{"formula": "Th3NbInSn4", "sg": "Cmcm", "case": "element: Nb", "xc": "r²SCAN, initial state alone", "mean initial-state estimate of the Nb 3d5/2 binding energy [eV]": 203.44, "range of the initial-state estimates of Nb 3d5/2 over the sites [eV]": 0.00}
{"formula": "BeHfN2", "sg": "P3m1", "xc": "r²SCAN+rVV10", "density [g/cm³]": 8.66, "energy above competing phases [meV/atom]": 157, "cohesive energy [eV/atom]": 6.55}
{"formula": "Bi2CuO2Br3", "sg": "Imm2", "xc": "r²SCANh", "energy of formation [eV/atom]": -0.97}
{"formula": "RbSbCl2F2", "sg": "P2/c", "xc": "HSE06", "calculated least direct gap [eV]": 4.59}
{"formula": "RaSrI4", "sg": "P21", "xc": "HSEsol", "energy of formation [eV/atom]": -1.91}
{"formula": "SiAsH", "sg": "Pna21", "xc": "r2SCAN", "energy of formation [eV/atom]": 0.11}
{"formula": "chlorine trifluoride (ClF3)", "sg": "Imm2", "xc": "r²SCAN+rVV10", "lattice energy [kJ/mol]": 36.4, "lattice energy without the dispersion term [kJ/mol]": 17.4}
{"formula": "NaRhP", "sg": "P4/nmm", "xc": "r²SCAN+rVV10", "energy of formation [eV/atom]": -0.67}
{"formula": "YMgCoH6", "sg": "F-43m", "xc": "r2SCAN", "volume [Å³/atom]": 8.3}
{"formula": "BaSi3P2Se4", "sg": "C2", "xc": "r²SCAN+rVV10", "density [g/cm³]": 4.04, "energy above competing phases [meV/atom]": 26, "cohesive energy [eV/atom]": 4.24}
{"formula": "Ti3Nb", "sg": "Cmcm", "xc": "the learned potential PET-MAD, at its own relaxed structure and not DFT's", "volume in a learned potential, at its own relaxed structure [Å³ per atom]": 17.54, "formation energy in a learned potential, at its own relaxed structures [eV per atom]": 0.059, "energy above rivals in a learned potential, at its own relaxed structures [meV per atom]": 59}
{"formula": "MgSeO4", "sg": "Cmcm", "case": "no spin", "xc": "r2SCAN", "density [g/cm³]": 3.83, "cohesive energy [eV/atom]": 4.17}
{"formula": "LuHf2TaO8", "sg": "C2", "xc": "r2SCAN", "energy of formation [eV/atom]": -3.64}
{"formula": "Cs3GaPb4", "sg": "Cmcm", "xc": "r2SCAN", "energy of formation [eV/atom]": -0.30}
{"formula": "Ba4Mn3O10", "sg": "Cmce", "xc": "r2SCAN", "largest atomic moment [μB]": 2.43, "magnetisation [T]": 0.00, "lead of parallel spins over the best other order [meV per magnetic atom]": -38, "observed": "ordered moment 2.23 μB (orthorhombic, zigzag chains of face-sharing trimers, powder, for Mn, neutron diffraction)"}
{"formula": "HfGeCl8", "sg": "P-1", "xc": "HSEsol", "energy of formation [eV/atom]": -1.51}
{"formula": "Na3WCl6", "sg": "P-31c", "xc": "r2SCAN", "energy of formation [eV/atom]": -1.62}
{"formula": "MgNiTi2O6", "sg": "R3", "xc": "r²SCAN+U", "net moment [μB/atom]": 0.00}
{"formula": "Rb2U3O9", "sg": "Pmmm", "xc": "r2SCAN", "shear modulus [GPa]": 49, "Young's modulus [GPa]": 131}
{"formula": "tantalum monoboride (TaB)", "sg": "Fm-3m", "xc": "PBE", "volume [Å³/atom]": 12.2, "observed": "TaB (Cmcm): volume 11.21 Å³/atom (diffraction)"}
{"formula": "Cs2KPbF6", "sg": "Fm-3m", "xc": "HSE06", "calculated band gap [eV]": 1.42}
{"formula": "manganous iodide (MnI2)", "sg": "Pbcn", "xc": "r²SCAN+U+rVV10", "largest atomic moment [μB]": 4.60, "magnetisation [T]": 0.00, "lead of parallel spins over the best other order [meV per magnetic atom]": -25, "observed": "MnI2 (trigonal, P-3m1): ordered moment 4.6 μB (for Mn, 1.3 K)"}
{"formula": "Ag2CuFeO4", "sg": "P2/m", "xc": "r²SCAN+U", "energy of formation [eV/atom]": -0.87}
{"formula": "CoMnSe2", "sg": "Pc", "xc": "HSE06", "calculated least direct gap [eV]": 2.26}
{"formula": "RhNbO4", "sg": "P21", "xc": "r2SCAN", "energy of formation [eV/atom]": -2.06}
{"formula": "Ca3Ga4Al5", "sg": "P4/mmm", "xc": "r2SCAN", "bulk modulus [GPa]": 54}
{"formula": "L12 TaCo3", "sg": "Pm-3m", "xc": "PBE", "density [g/cm³]": 12.36, "cohesive energy [eV/atom]": 6.04, "states at Fermi level [per eV per atom]": 0.83, "observed": "density 12.25 g/cm³ (α, Cu3Au type, X-ray density, metastable phase, X-ray diffraction)"}
{"formula": "Cr2MnFe2B2", "sg": "Amm2", "xc": "r2SCAN", "volume [Å³/atom]": 10.0}
{"formula": "Zn3BeS4", "sg": "I-42m", "xc": "r²SCAN+rVV10", "calculated band gap [eV]": 3.38}
{"formula": "EuAc3O4S2", "sg": "P3m1", "xc": "PBEsol", "energy to lift an f electron into the empty bands, in the Hubbard-I limit [eV]": 8.1}
{"formula": "Li3CuF6", "sg": "R-3", "xc": "r2SCAN", "energy of formation [eV/atom]": -2.59}
{"formula": "Lu3Rh2In4", "sg": "P-6", "xc": "PBE", "net moment [μB/atom]": 0.00}